First-principles data

Q: What does PET-OMat-S (machine-learned potential) give for CsRbMnHgF6 (space group F-43m, #216)?
A: The volume is 18.2 Å3/atom.

Q: What does PBEsol give for hcp Tc (space group P63/mmc)?
A: The volume is 14.0 Å3/atom.
Measurements on it find a volume of 14.30 Å³/atom (diffraction).

Task: estimate the SevenNet-0 (machine-learned potential) result for AuTl2 (space group I4/mcm, #140).
Answer: volume 26.8 Å3/atom
In experiments on it, the volume is 24.60 Å³/atom (diffraction).

Task: estimate the PBEsol result for zinc-blende indium antimonide (space group F-43m, #216).
Answer: volume 34.7 Å3/atom
In experiments on it, the volume is 33.98 Å³/atom (diffraction).

Task: estimate the PBE result for InScAl2O6 (space group P2_1/c, #14).
Answer: volume 11.3 Å3/atom

Q: What does PBEsol give for MgZnO2 (space group P4/mmm)?
A: The volume is 9.8 Å3/atom.

Q: What does LDA give for Ca2Mg2OF6 (space group Pmmn, #59)?
A: The volume is 12.0 Å3/atom.

Task: estimate the LDA result for In2PBr (space group Pmn2_1, #31).
Answer: volume 28.1 Å3/atom